DFT (PBEsol) run on orthorhombic GeSiO4 [Cmmm, no. 65] finished: calculated band-gap energy = 3.05 eV
HSE06@PBE run on HgS (mercuric sulfide), (110)-oriented film, ≈10 Å thick, S → Se substitution at the outermost S sites finished: calculated band-gap energy = 1.19 eV
LDA (VWN) run on hexagonal argentous oxide [P-3m1, no. 164] finished: calculated band-gap energy = 0.00 eV [expt.: Ag2O (Pn-3m): band gap 1.2 eV (approximate value)]
DFT (PBE) run on orthorhombic BaF2 [Pnma], (001) surface, 8.0 Å film finished: calculated band-gap energy = 5.92 eV [expt.: bulk BaF2 (Fm-3m): band gap 10.5 eV]
mBJ run on tetragonal CaAu2O4 [I41/a, no. 88] finished: calculated band-gap energy = 2.49 eV
HSEsol run on triclinic Hg2MgZn5S4Te4 [P1, no. 1] finished: calculated band-gap energy = 0.72 eV
vdW-DF-cx run on AlN (aluminium nitride), (11-20)-oriented film, ≈8 Å thick, Al → In substitution at the outermost Al sites finished: calculated band-gap energy = 0.96 eV
GLLB-SC run on 1T-tin(IV) sulfide finished: calculated band-gap energy = 2.27 eV [expt.: band gap 2.1 eV (berndtite)]
HSE06 hybrid DFT run on Si3GeSn2 [Imm2] finished: calculated band-gap energy = 0.71 eV
DFT-LDA run on monoclinic MgZn2Al2Si3N8 [Pm, no. 6] finished: calculated band-gap energy = 2.36 eV
DFT (PBE) run on trigonal AuAg2(10-11) surface [P-3m1, no. 164], 7.2 Å thick finished: calculated band-gap energy = 0.00 eV
HSE06@PBE run on K2ClBr [R-3m], (10-10) surface, 7.6 Å film finished: calculated band-gap energy = 3.82 eV
HSE06@PBE run on orthorhombic InGa2P3 [Cmc21, no. 36] finished: calculated band-gap energy = 1.80 eV
PBE0 run on chalcopyrite ZnGeP2 [I-42d] finished: calculated band-gap energy = 2.52 eV [expt.: band gap 2.1 eV (single crystal, 300 K)]
DFT (PBEsol) run on rutile GeO2 [P42/mnm], (100) surface, 13.3 Å film finished: calculated band-gap energy = 1.98 eV [expt.: bulk GeO2 (rutile, P42/mnm): band gap 4.68 eV (10 K, optical absorption)]
HSE06@PBE run on zinc-blende tin monocarbide(1 1 0) surface [F-43m, no. 216], d_slab = 8.9 Å, hydrogen termination finished: calculated band-gap energy = 2.52 eV
PBE0@PBE run on zinc-blende indium(III) phosphide(1 1 0) surface, 12.4 Å thick finished: calculated band-gap energy = 2.45 eV [expt.: bulk InP (zinc-blende, F-43m): band gap 1.29 eV]
HSE06 hybrid DFT run on cubic strontium difluoride(1 1 0) surface, 14.3 Å thick finished: calculated band-gap energy = 7.12 eV
r2SCAN meta-GGA run on monoclinic VMoGe4 [P21/m, no. 11] finished: calculated band-gap energy = 0.00 eV
PBE0@PBE run on KSnAs, (10-10)-oriented film, ≈7 Å thick, As → Sb substitution at the outermost As sites finished: calculated band-gap energy = 1.40 eV
PBEsol+U run on monoclinic HfTiO4 (hafnium titanate) [P21/m, no. 11], (0 1 0) surface, 7.7 Å thick finished: calculated band-gap energy = 4.16 eV [expt.: HfTiO4 (orthorhombic, Pbcn): optical gap 3.42 eV (film, annealed, indirect allowed transition, XPS Hf:Ti 0.38:0.62, optical absorption)]
HSE06 hybrid DFT run on β-tin(IV) nitride(0001) surface [P63/m, no. 176], 3.4 Å thick finished: calculated band-gap energy = 2.28 eV [expt.: bulk Sn3N4 (γ, spinel, Fd-3m): band gap 1.55 eV]
HSEsol run on monoclinic Y2O3 (yttrium(III) oxide) [P21/m, no. 11] finished: calculated band-gap energy = 4.26 eV [expt.: Y2O3 (Ia-3): band gap 5.6 eV (approximate value)]
DFT (PBEsol) run on rhombohedral MgZnO2(11-20) surface [R3m, no. 160], 8.2 Å thick finished: calculated band-gap energy = 1.96 eV [expt.: Mg0.5Zn0.5O (alloy): band gap 4.5 eV (film, metastable solid solution)]